DFT results

We ran DFT (PBE) on Nb4N5 (I4/m) (-4.5% equibiaxial strain in (100), other strain components zero) and found that its average nearest-neighbour interatomic distance is 2.041 Å, its min. N–1NN distance is 2.013 Å and its longest N–X distance (X = first-shell neighbor) is 2.209 Å.
When ordered Ga0.5Al0.5P (P3m1) (uniaxially strained by -1% along [11-20]) is calculated with DFT (r2SCAN), the E(ε) − E(0) is 0.930 meV/atom and the stress along the uniaxial loading direction (positive for tension) is -1.466 GPa.
When K2MgNiF6 (Fm-3m) (external pressure of 5 GPa) is calculated with DFT (PBE), the magnetic moment per atom is 0.20 Bohr magnetons per atom.
When Ga2BN3 (R3) is calculated with r2SCAN+D3(BJ), the m_e* is 0.33 m₀.
In experiments on unstrained Cu (Fm-3m), the volume is 11.50 Å³/atom (diffraction). We ran MACE-MPA-0 (machine-learned potential) on hcp Cu ((11-20)-plane biaxial strain: +2%) and found that its volume per atom is 12.3 Å^3/atom.
We ran PET-OMAD-S (machine-learned potential) on Sn2CGe (P-4m2) (at 1.5 GPa) and found that its volume per atom is 21.2 Å^3/atom.
When HfZrTiN3 (P3m1) is calculated with SevenNet-l3i5 (machine-learned potential), the volume per atom is 11.2 Å^3/atom.
We ran SevenNet-0 (machine-learned potential) on TaNbCrN3 (Imm2) and found that its E_f is -0.77 eV atom⁻¹.
When B2 GdCd (lattice fixed to that of TmCd) is calculated with DFT (PBEsol), the D(E) averaged from about 0.2 eV below to about 0.2 eV above E_F is 1.075 states/eV per atom, the mean Fermi velocity ⟨v_F⟩ is 3.038 10⁵ m/s, the DOS spin polarization near E_F is 10.51 % and the largest local spin magnetic moment μ_spin is 6.960 Bohr magnetons.
When SiO2 (phase not stated) is measured, the band gap is 9.0 eV (300 K). We ran SCAN on SiO2 (Pna2_1) and found that its theoretical E_gap is 6.16 eV.
We ran DFT (PBE) on L10 NiFe (P4/mmm) (at 1.5 GPa) and found that its theoretical E_gap is 0.00 eV.
In experiments on TiO2 (I41/amd), the volume is 11.36 Å³/atom (diffraction). We ran optB88-vdW on anatase TiO2 (I4_1/amd) and found that its volume per atom is 11.6 Å^3/atom.
We ran vdW-DF-cx on ordered Mg0.6Cd0.4O (I4/mmm) and found that its m_e* is 0.22 m₀.
When ordered W0.5Mo0.5Te2 (P-6m2) ((0001)-plane biaxial strain: -1.5%) is calculated with DFT (LDA), the volume per atom is 23.3 Å^3/atom.
When CoNi (R-3m) is calculated with DFT (PBEsol), the volume per atom is 10.4 Å^3/atom.
We ran DFT (PBEsol) on Pb2HfSnO6 (P4/m) ((001)-plane biaxial strain: -2.25%) and found that its cell length a is 5.588 Å, its c-axis lattice parameter is 4.234 Å, its D_calc is 10.14 g/cm³, its average nearest-neighbour interatomic distance is 2.156 Å, its min. O–1NN distance is 2.012 Å and its longest O–X distance (X = first-shell neighbor) is 2.117 Å.
When HgPSe3 (C2/m) ((001)-plane biaxial strain: -1%) is calculated with PET-MAD-S 1.6+D3(BJ) (machine-learned potential), the E(ε) − E(0) is 1.413 meV/atom and the mean in-plane stress σ_∥ (positive = tensile) is -0.901 GPa.
When BiSbSeTe2 (R3m) (uniaxially strained by +1.2% along [0001]) is calculated with PBE+D3(BJ) (remark: doubtful: the gap is so narrow that the bands may be crossed or inverted), the theoretical E_gap is 0.14 eV.
When EuCo9Si2 (I4_1/amd) is calculated with PBE+U, the volume per atom is 12.4 Å^3/atom.
In the lab, CoSi2 (Fm-3m) shows a volume of 12.87 Å³/atom (diffraction). When fluorite-type CoSi2 (Fm-3m) is calculated with AM05, the volume per atom is 12.4 Å^3/atom.
When ordered CdSe0.25Te0.75 (P3m1) ((0001)-plane biaxial strain: -2%) is calculated with DFT (PBE), the lowest zone-center optical phonon frequency (negative if imaginary) is 25.36 cm^-1.
We ran PET-OMat-S (machine-learned potential) on Pd2FeCo (Pmm2) and found that its lowest zone-center optical phonon frequency (negative if imaginary) is 99.45 cm^-1.
We ran DFT (PBEsol) on GaAl2As3 (Cm) (Cm configuration, 44% heteroatomic pairs) and found that its E_f is -0.39 eV atom⁻¹.
Experiment gives LaRh3B (Pm-3m) a volume of 15.42 Å³/atom (diffraction). We ran DFT (r2SCAN) on perovskite-type LaRh3B and found that its volume per atom is 15.4 Å^3/atom.
When Cd6S4TeSe (R3) is calculated with Stillinger-Weber (force field), the elastic stiffness coefficient c44 is 32.07 GPa.
We ran AM05 on ordered Ge0.5Si0.5O2 (C2) (+3% equibiaxial strain in (010), other strain components zero) and found that its theoretical minimum direct band gap is 3.565 eV.
We ran DFT (PBEsol) on ZrSiC2 (P3m1) (P3m1 configuration, 25% heteroatomic pairs) and found that its volume per atom is 13.2 Å^3/atom.
When Si2CN4 (Aea2) (-1.2% biaxial strain in the (001) plane) is calculated with HSE06@PBE, the theoretical minimum direct band gap is 5.843 eV.
When ScCuZr2O6 (I-42m) is calculated with SevenNet-l3i5 (machine-learned potential), the E_f is -2.60 eV atom⁻¹.
When delta-AuSn (P63/mmc) (-4.5% biaxial strain in the (11-20) plane, other dimensions held) is calculated with PET-MAD-S 1.6 (machine-learned potential), the lowest zone-center optical phonon frequency (negative if imaginary) is 55.99 cm^-1.
We ran HSE06@PBE on Zr2Rh2BiSb (R3m) (uniaxially strained by +1.5% along [0001]) and found that its theoretical minimum direct band gap is 1.922 eV.
We ran DFT (PBEsol) on Zn2SnSiO6 (R3) and found that its E_f is -1.91 eV atom⁻¹.